Q: What does HSE06@PBE give for InTe (space group Pnnm)?
A: The calculated electronic band gap is 0.7 eV.
When InTe (tetragonal TlSe-type, I4/mcm) is measured, the band gap is 0.4 eV (77 K, scanning tunnelling spectroscopy).

Task: estimate the GW (G0W0 from LDA) result for zincblende beryllium sulfide.
Answer: calculated electronic band gap 4.6 eV
In experiments on BeS (F-43m), the band gap is 5.5 eV.